Simulation summary

CdInGaTe4 (I-4) was studied in PET-OMAD-S (machine-learned potential), where its elastic Debye temperature θ_D equals 174.1 K.
hexagonal WC (P-6m2) (+3% biaxial strain in the (0001) plane) was studied in r²SCAN, where its atomic volume equals 10.9 Å³ per atom. Experimentally, unstrained WC (P-6m2) has a volume of 10.38 Å³/atom (diffraction).
beta-Sn (I41/amd) (+2% biaxial strain in the (001) plane) was studied in PBE+D3(BJ), where its electronic DOS in a window of about ±0.2 eV centered on the Fermi energy equals 0.493 states/eV per atom, its mean Fermi velocity ⟨v_F⟩ equals 12.52 10⁵ m/s, its E_strain equals 7.692 meV per atom and its ⟨σ_∥⟩ (tension positive) equals 2.179 GPa.
LuTi3H8 (Pm-3m) was studied in GGA-PBE, where its longitudinal sound velocity v_l (polycrystalline) equals 5.563 km s⁻¹, its speed of sound (shear waves, polycrystal) equals 2.605 km s⁻¹ and its elastic Debye temperature θ_D equals 437.3 K.